Computed values

We ran r²SCAN+D3(BJ) on the (10-10) facet of AlCu<sub>3</sub>Ti<sub>2</sub> (P6<sub>3</sub>/mmc, #194) (4.3 Å film) and found that its DOS near E<sub>F</sub> (about ±0.2 eV) is 0.684 states/eV per atom, its spin polarisation in the vicinity of the Fermi level is 31.31 % and its largest single-site spin moment (m<sub>max</sub>) is 1.264 μ_B.

We ran r²SCAN-L on Al<sub>2</sub>CoCuNi (P3m1, #156) and found that its DOS near E<sub>F</sub> (about ±0.2 eV) is 0.564 states/eV per atom.

When AlCe<sub>2</sub>Ru<sub>2</sub> (Cmce, #64) is calculated with HSEsol, the DOS near E<sub>F</sub> (about ±0.2 eV) is 0.620 states/eV per atom.

When the (110) facet of AgPtY<sub>2</sub> (P4/mmm, #123) (5.0 Å film) is calculated with SCAN+rVV10 (remark: doubtful), the DOS near E<sub>F</sub> (about ±0.2 eV) is 0.859 states/eV per atom.

When the (10-10) facet of Al<sub>3</sub>PtSi<sub>2</sub>Y<sub>3</sub> (P-62m, #189) (11.8 Å film) is calculated with DFT-PBEsol (remark: doubtful), the DOS near E<sub>F</sub> (about ±0.2 eV) is 0.328 states/eV per atom.

In experiments on AsCrRh (P-62m), the ordered moment is 2.21 μB (for Cr, 3.5 K, neutron powder diffraction). We ran AM05 on AsCrRh (P-62m, #189) (remark: not the ground state) and found that its DOS near E<sub>F</sub> (about ±0.2 eV) is 0.811 states/eV per atom, its spin polarisation in the vicinity of the Fermi level is 34.34 % and its largest single-site spin moment (m<sub>max</sub>) is 3.232 μ_B.

We ran DFT-PBEsol on Sm2CN2O2 (P-3m1) and found that its DOS near E<sub>F</sub> (about ±0.2 eV) is 1.852 states/eV per atom, its spin polarisation in the vicinity of the Fermi level is 100 % and its largest single-site spin moment (m<sub>max</sub>) is 4.952 μ_B.

When the (100) facet of Co<sub>5</sub>Ti (Cmmm, #65) (7.0 Å film) is calculated with DFT-PBEsol (remark: doubtful), the DOS near E<sub>F</sub> (about ±0.2 eV) is 1.234 states/eV per atom, the spin polarisation in the vicinity of the Fermi level is -60.47 % and the largest single-site spin moment (m<sub>max</sub>) is 1.685 μ_B.

When the (10-11) facet of 4H-Ag (P6<sub>3</sub>/mmc, #194) (9.0 Å film) is calculated with DFT-PBEsol, the DOS near E<sub>F</sub> (about ±0.2 eV) is 0.305 states/eV per atom.

When the (11-20) facet of NiP<sub>2</sub>Si (P3m1, #156) (5.2 Å film) is calculated with TASK, the DOS near E<sub>F</sub> (about ±0.2 eV) is 0.281 states/eV per atom.

When the (010) facet of Al<sub>2</sub>As<sub>3</sub>B<sub>3</sub>Sb<sub>2</sub> (Imm2, #44) (7.5 Å film) is calculated with DFT-HSE06 (remark: doubtful: the cells may differ in a second way, such as a distortion that only some of them made, so their differences needn't come from the stated change), the DOS near E<sub>F</sub> (about ±0.2 eV) is 0.159 states/eV per atom.

We ran WC on the (100) surface of Ni7GaP2 (I4/mmm) (5.4 Å film) and found that its DOS near E<sub>F</sub> (about ±0.2 eV) is 0.605 states/eV per atom.

When AlY<sub>4</sub>Zn (P4/mmm, #123) is calculated with DFT (LDA), the DOS near E<sub>F</sub> (about ±0.2 eV) is 1.156 states/eV per atom.

We ran r²SCAN-L on the (100) surface of Ni5Al3 (Pbam) (9.9 Å film) and found that its DOS near E<sub>F</sub> (about ±0.2 eV) is 0.556 states/eV per atom.

We ran DFT (LDA) on the (100) surface of CoNiSi4 (Pmmn) (3.8 Å film) and found that its DOS near E<sub>F</sub> (about ±0.2 eV) is 0.445 states/eV per atom.

When the (001) facet of Ge<sub>2</sub>NbSc<sub>2</sub>Ti (P-4m2, #115) (14.6 Å film) is calculated with DFT-HSE06, the DOS near E<sub>F</sub> (about ±0.2 eV) is 0.420 states/eV per atom.

We ran DFT-PBEsol on a (111) film of FeGa<sub>6</sub>Y<sub>2</sub> (about 15 Å thick (on the ordered crystal's own axes), with In for the outermost Ga) and found that its DOS near E<sub>F</sub> (about ±0.2 eV) is 0.497 states/eV per atom, its spin polarisation in the vicinity of the Fermi level is -38.37 % and its largest single-site spin moment (m<sub>max</sub>) is 2.112 μ_B.

When the (010) facet of AuIn<sub>4</sub>PdSr<sub>2</sub> (Amm2, #38) (9.1 Å film) is calculated with rev-vdW-DF2 (remark: doubtful), the DOS near E<sub>F</sub> (about ±0.2 eV) is 0.615 states/eV per atom.

We ran TASK on the (001) surface of Pd3Ag2S (P4132) (7.2 Å film) and found that its DOS near E<sub>F</sub> (about ±0.2 eV) is 0.466 states/eV per atom.

We ran optB88-vdW on V<sub>4</sub>W<sub>5</sub> (C2/m, #12) and found that its DOS near E<sub>F</sub> (about ±0.2 eV) is 0.664 states/eV per atom.

We ran WC on the (0001) facet of Cu<sub>2</sub>MgZn<sub>4</sub> (R-3m, #166) (12.4 Å film) and found that its DOS near E<sub>F</sub> (about ±0.2 eV) is 0.314 states/eV per atom.

We ran HSE12 on the (11-20) surface of Ti4SiC2Sb (P-6m2) (7.8 Å film) and found that its DOS near E<sub>F</sub> (about ±0.2 eV) is 0.245 states/eV per atom.

We ran DFT-PBEsol on the (10-10) facet of Al<sub>4</sub>CuNi (P-3m1, #164) (7.3 Å film) and found that its DOS near E<sub>F</sub> (about ±0.2 eV) is 0.428 states/eV per atom.

When the (10-10) facet of InTi<sub>5</sub> (P-62m, #189) (8.7 Å film) is calculated with DFT-PBEsol, the DOS near E<sub>F</sub> (about ±0.2 eV) is 1.754 states/eV per atom.

When a (110) film of Sc2RuIr (about 9 Å thick, with Pt for the outermost Ir) is calculated with DFT (LDA), the DOS near E<sub>F</sub> (about ±0.2 eV) is 0.681 states/eV per atom.

We ran DFT-HSE06 on a sheet of AsMnS<sub>4</sub> (C2/m, #12) (2 layers) and found that its DOS near E<sub>F</sub> (about ±0.2 eV) is 0.138 states/eV per atom, its spin polarisation in the vicinity of the Fermi level is -15.94 % and its largest single-site spin moment (m<sub>max</sub>) is 3.160 μ_B.

When ZrCoBC (P4/nmm) is calculated with DFT-r2SCAN, the DOS near E<sub>F</sub> (about ±0.2 eV) is 0.292 states/eV per atom.

We ran r²SCAN+SOC on the (10-10) surface of TiNb2Ru3 (P-3m1) (11.4 Å film) and found that its DOS near E<sub>F</sub> (about ±0.2 eV) is 0.739 states/eV per atom.

When the (001) facet of HgNa (Cmcm, #63) (7.7 Å film) is calculated with DFT-PBEsol, the DOS near E<sub>F</sub> (about ±0.2 eV) is 0.349 states/eV per atom.

We ran DFT-r2SCAN on Co<sub>2</sub>Nb<sub>2</sub>Rh (P4/mbm, #127) and found that its DOS near E<sub>F</sub> (about ±0.2 eV) is 0.756 states/eV per atom.

When the (10-10) facet of GaHf<sub>2</sub>N (P6<sub>3</sub>/mmc, #194) (11.0 Å film) is calculated with rev-vdW-DF2, the DOS near E<sub>F</sub> (about ±0.2 eV) is 0.493 states/eV per atom.

When Nb<sub>8</sub>Sn (I4/mmm, #139) is calculated with MS-B86bl, the DOS near E<sub>F</sub> (about ±0.2 eV) is 1.117 states/eV per atom.